First-principles data

orthorhombic CeBaO$_3$ (Pnma, no. 62) / HSE06 / theoretical bandgap energy: 4.1 eV; vs lab value: optical gap 4.1 eV (at an unstated temperature, by optical absorption spectroscopy)
tetragonal RbMoO$_5$PCl (P4/nmm, no. 129) / r2SCAN / theoretical bandgap energy: 1.0 eV
Mn5Si3-type Y$_5$Si$_3$ / PBE / theoretical bandgap energy: 0.0 eV; vs lab value: band gap 0 eV (a metal, no gap)
Ti3W2C5 (R-3m), no spin / r2SCAN / theoretical bandgap energy: 0.0 eV
Ba2TiTeO6 (P4mm) / HSE06 / theoretical bandgap energy: 3.3 eV
monoclinic Rh$_4$Ni$_7$H$_4$ (C2/m, no. 12) / r2SCAN / theoretical bandgap energy: 0.0 eV
NdAlH6 (R-3m) / r2SCAN (remark: 4f levels left out) / theoretical bandgap energy: 2.5 eV
PbSeO4 (I41/a) / HSE06 / theoretical bandgap energy: 4.5 eV; vs lab value: PbSeO4 (P21/c): band gap 4.3 eV (powder, diffuse reflectance)